First-principles data

## SbSBr (Pnma), on the lattice of SbSI
r2SCAN+D3(BJ) results
calculated direct gap Eg,dir: 2.047 eV
observed: unstrained SbSBr (SbSI type, Pnma): band gap = 2.22 eV

## InAlAsP (#25), +2% uniaxial strain along [100], other dimensions held
PBE0@PBE results
calculated direct gap Eg,dir: 2.183 eV

## Y3Ga4N7 (#12)
DFT (r2SCAN) results
calculated direct gap Eg,dir: 2.200 eV

## Rb6PAs (#187), on the lattice of K6PAs
PBE+D3(BJ) results
remark: doubtful: the gap is so narrow that the bands may be crossed or inverted
calculated direct gap Eg,dir: 0.302 eV

## RbKTe3 (Cmc21)
DFT (LDA) results
calculated direct gap Eg,dir: 0.613 eV

## Na3NbS4 (#217)
HSE06@PBE results
calculated direct gap Eg,dir: 2.944 eV

## Si6GeC5 (#157), +3% uniaxial strain along [11-20], other dimensions held
PBE+D3 results
calculated direct gap Eg,dir: 1.712 eV

## SnSiN2O (Cc)
DFT (PBEsol) results
calculated direct gap Eg,dir: 2.244 eV

## Ga8Se5S3 (P3m1)
PBE+D3(BJ) results
calculated direct gap Eg,dir: 0.849 eV

## GaTe, sheet, +3% uniaxial strain in its plane, at right angles to a shortest lattice vector, other dimensions held
PBEsol+D3(BJ) results
calculated direct gap Eg,dir: 1.820 eV

## Ca2ScNbO6 (P4/mmm)
DFT (PBEsol) results
calculated direct gap Eg,dir: 1.421 eV

## SiO2 (#70)
DFT (r2SCAN) results
calculated direct gap Eg,dir: 6.397 eV
observed: SiO2 (P42/mnm): optical gap = 8.75 eV (single crystal, 290 K, optical absorption threshold)